Computed values

| Crystal | Space group | System | measured | Method | Remark | Highest optical phonon frequency at Γ [cm⁻¹] |
|---|---|---|---|---|---|---|
| ZnSnSe$_2$ | Pm | - | - | MACE-MPA-0 (machine-learned potential) | without LO-TO splitting | 185 |
| ordered Mg$_{0.5}$Zn$_{0.5}$ | P-6m2 | +0.75% biaxial strain in the (0001) plane | - | r2SCAN | without LO-TO splitting | 261 |
| ordered Sn$_{0.5}$Si$_{0.5}$O$_2$ | P2 | - | - | MACE-MPA-0 (machine-learned potential) | without LO-TO splitting | 1002 |
| gamma-gallium selenide | R3m | - | highest zone-centre phonon 307.4 cm⁻¹ (γ, single crystal, 298 K, A1 mode, Raman scattering) | PBE+D3(BJ) | without LO-TO splitting | 309 |
| strontium plumbate | I4/mcm | - | - | SevenNet-0 (machine-learned potential) | without LO-TO splitting | 591 |
| InB3As4 | P-43m | - | - | PBE+D3 | without LO-TO splitting | 585 |
| Ru$_2$PtNiSi$_4$ | Pm | - | - | SevenNet-0 (machine-learned potential) | without LO-TO splitting | 357 |
| strontium hafnium sulfide | P3m1 | - | - | PBEsol | without LO-TO splitting | 356 |
| ScY$_6$Li | P-6m2 | - | - | PET-MAD-S 1.6 (machine-learned potential) | without LO-TO splitting | 255 |
| B20 cobalt monosilicide | - | +1.6% biaxial strain in the (111) plane | unstrained CoSi (B20 cubic, P213): highest zone-centre phonon 423.4 cm⁻¹ (single crystal, 40 K, inelastic neutron scattering) | PET-OMat-S+D3(BJ) (machine-learned potential) | without LO-TO splitting | 447 |
| ordered Cd$_{0.5}$Zn$_{0.5}$Te | P-4m2 | - | - | PET-OMat-S (machine-learned potential) | without LO-TO splitting | 163 |
| hafnium silicon telluride | - | two-dimensional crystal | - | r2SCAN | without LO-TO splitting | 330 |
| CaZrRh2In10 | Pmmm | - | - | PET-MAD-S 1.6 (machine-learned potential) | without LO-TO splitting | 205 |
| ordered Ge$_{0.625}$Si$_{0.375}$ | P3m1 | +3.6% uniaxial strain along [1-100] | - | Tersoff (force field) | without LO-TO splitting | 490 |
| Hg2SSe | P3m1 | +2% uniaxial strain along [0001], other dimensions held | - | Stillinger-Weber (force field) | without LO-TO splitting | 332 |
| magnesium oxide | - | +2% biaxial strain in the (001) plane | unstrained MgO (rocksalt, Fm-3m): highest zone-centre phonon 396.5 cm⁻¹ (single crystal, 295 K, infrared reflectance) | PBE | without LO-TO splitting | 412 |
| ordered Si$_{0.125}$Ge$_{0.875}$ | P-43m | - | - | r2SCAN | without LO-TO splitting | 388 |
| RuFeTe2Se2 | P2/m | - | - | r2SCAN | doubtful; without LO-TO splitting | 296 |
| scandium(III) telluride | - | two-dimensional crystal, +1% uniaxial strain along a shortest lattice vector | - | PBE | without LO-TO splitting | 241 |
| zinc telluride | - | +1% biaxial strain in the (001) plane, other dimensions held | unstrained ZnTe (F-43m): highest zone-centre phonon 176.8 cm⁻¹ (inelastic neutron scattering at room temperature) | PBE | without LO-TO splitting | 162 |
| Hf$_3$SnO$_8$ | I-42m | - | - | SevenNet-l3i5 (machine-learned potential) | without LO-TO splitting | 700 |
| ordered Mg$_{0.5}$Zn$_{0.5}$Se | P3m1 | - | - | PBEsol | without LO-TO splitting | 328 |
| GeTiO3 | Pm-3m | - | - | PBEsol | without LO-TO splitting | 579 |
| Al$_2$Pb | Fm-3m | - | - | r2SCAN | without LO-TO splitting | 155 |